Benchmark for KMnAs (P4/nmm)

Lattice constant a. In the lab it is 4.391 Å (neutron powder diffraction). Calculations give 4.175 Å with DFT (PBEsol).

Lattice constant c. Measurements give 7.779 Å (powder, 14 K, neutron diffraction) and 7.791 Å (neutron powder diffraction). Calculations give 8.016 Å with DFT (PBEsol).